DFT results

| compound | symmetry | system | functional | remark | result | experiment |
|---|---|---|---|---|---|---|
| monoclinic Pd3AuSn (001) | C2/c, #15 | thickness t = 4.6 Å | HSE06 | - | work function 4.96 eV | - |
| tetragonal UOS | P4/nmm, #129 | - | TASK | doubtful | density of states within about 0.2 eV of the Fermi level 0.450 states/eV per atom; spin polarisation near the Fermi level 99.83 % | - |
| cubic Sr4BiTe3 | Pm-3m, #221 | neutral bismuth antisite on the strontium site (BiSr) (next to 6 Te), cell size N_atoms = 32 | HSE06 | - | density of states within about 0.4 eV of the Fermi level 0.432 states/eV per atom | - |
| tetragonal Ag2CuSbSe4 (100) | I-42m, #121 | thickness t = 11.5 Å | GGA-PBEsol | - | surface energy 0.46 J/m2 | - |
| monoclinic BaAuFeF6 | C2, #5 | - | r²SCAN | doubtful: two programs disagree under PBEsol | net moment 0.56 μB/atom | - |
| orthorhombic CuBiS2 (100) | Fdd2, #43 | thickness t = 9.5 Å | GGA-PBEsol | - | ionization energy 4.51 eV | - |
| tetragonal ordered Hf0.5Zr0.5NbSi | I4mm, #107 | - | HSE06 | - | density of states within about 0.2 eV of the Fermi level 0.386 states/eV per atom | - |
| orthorhombic Cu2MnGeS4 | - | - | r²SCAN | - | lattice constant a 7.570 Å; lattice constant b 6.468 Å; lattice constant c 6.216 Å | a = 7.616, b = 6.513, c = 6.23 Å (polycrystal, on the paper's own axes) |
| tetragonal SrCa6Mg2 | P4/mmm, #123 | cadmium dopant on a calcium site (CdCa) (site 2 of 3), sublattice concentration 1/24 | GGA-PBEsol | - | substitution energy -0.33 eV | - |
| orthorhombic Pd6Au5In | Immm, #71 | neutral vacancy on the palladium sublattice (VPd) (next to 6 Au, 2 In and 4 Pd), 36-atom cell, chemical potentials of the pure elements | r²SCAN | - | defect formation energy 0.91 eV | - |
| tetragonal Ti5Te4 | I4/m, #87 | platinum dopant on a titanium site (PtTi) (12-fold site), sublattice concentration 1/15 | r2SCAN+rVV10 | - | density of states within about 0.4 eV of the Fermi level 0.802 states/eV per atom | - |
| cubic BaScO3 | Pm-3m, #221 | hafnium dopant on a scandium site (HfSc), sublattice concentration 1/8 | r2SCAN+SOC | - | density of states within about 0.4 eV of the Fermi level 0.938 states/eV per atom | - |
| orthorhombic BaCoGa4 | Pmma, #51 | copper dopant on a cobalt site (CuCo), sublattice concentration 1/4 | r²SCAN | - | substitution energy 0.13 eV | - |
| rhombohedral Ta3C2 | R-3c, #167 | - | PET-OMat-S (machine-learned potential) | without LO-TO splitting | top optical phonon 707 cm-1 | - |
| ZrMoSe3Te | P3m1 | P substituting for Se (site 3 of 3), 1 in 12 | HSE06 | - | density of states within about 0.4 eV of the Fermi level 0.229 states/eV per atom | - |
| SrRh2B2 | Fddd | (010) surface, 7.0 Å film | r²SCAN | - | surface energy 1.61 J/m2 | - |
| tetragonal BaPtPdIn2 | P4/nmm, #129 | - | MS0 | doubtful | density of states within about 0.2 eV of the Fermi level 0.601 states/eV per atom | - |
| cubic Pu3Ga (311) | - | thickness t = 5.4 Å | GGA-PBEsol | not the ground state | work function 3.24 eV | - |
| tetragonal TaMnNi14 | P4/mmm, #123 | neutral vacancy on the nickel sublattice (VNi) (site 2 of 5), 32-atom cell, chemical potentials of the pure elements | PET-OMat-S (machine-learned potential) | - | defect formation energy 1.14 eV | - |
| TiMo3 | Immm | - | LDA | - | density of states within about 0.2 eV of the Fermi level 0.653 states/eV per atom; mean Fermi velocity 5.076 10⁵ m/s | - |
| Pt2AgCu4 | R3m | - | r²SCAN | - | density of states within about 0.2 eV of the Fermi level 0.342 states/eV per atom | - |
| orthorhombic Sn3O4 (100) | Pbam, #55 | thickness t = 14.6 Å | GGA-PBEsol | - | mean distance to the nearest neighbour 2.109 Å; distance between the film's outermost nuclei 12.92 Å; shortest distance between two atoms 2.046 Å | - |
| tetragonal RbMoPO5Cl (100) | P4/nmm, #129 | thickness t = 9.7 Å | HSE06 | - | net moment 0.11 μB/atom | - |
| trigonal ordered Rb0.5K0.5AgTe | P-3m1, #164 | - | r2SCAN+D4 | - | mean electron mass 0.11 m_e | - |
| SbSeCl | - | nitrogen dopant on a selenium site (NSe) in a sheet, sublattice concentration 1/10 | HISS | doubtful | ionization energy 6.72 eV | - |
| orthorhombic ordered MgHfSb0.75As0.25 | Amm2, #38 | - | GGA-PBEsol | - | bulk modulus 78 GPa | - |
| WRu6Al5 | Cmmm | neutral W-on-Al antisite (site 3 of 3), 36-atom cell | HSE06 | - | density of states within about 0.4 eV of the Fermi level 0.258 states/eV per atom | - |
| monoclinic TiNiCu2 (010) | P2_1/m, #11 | thickness t = 5.6 Å | LDA | - | density of states within about 0.2 eV of the Fermi level 0.873 states/eV per atom | - |
| triclinic K2B2Se7 | P-1, #2 | neutral boron antisite on the selenium site (BSe) (site 3 of 4), cell size N_atoms = 44 | HISS | - | computed widest gap near the Fermi level 2.453 eV; computed gap between filled and empty levels 2.453 eV; net spin moment of the cell 1 μB; largest spin moment on one atom 0.273 μB | - |
| tetragonal YTaO4 | I4_1md, #109 | - | MS2 | doubtful: it includes the strain energy of another functional's geometry | energy of formation -3.32 eV/atom | YTaO4 (M' monoclinic, P2/c): formation enthalpy = -2067 kJ/mol (powder, 298 K, oxide melt solution calorimetry with literature oxide enthalpies) |
| orthorhombic KAgO2 | Cmcm, #63 | - | r²SCAN | - | energy of formation -0.82 eV/atom | - |
| D019 MoIr3 | - | lanthanum dopant on a molybdenum site (LaMo), sublattice concentration 1/6 | r²SCAN | - | lattice constant a 5.559 Å; lattice constant c 4.455 Å; mean distance from the doped site to its 12 nearest neighbours 2.859 Å; change in volume per atom 3.611 % | - |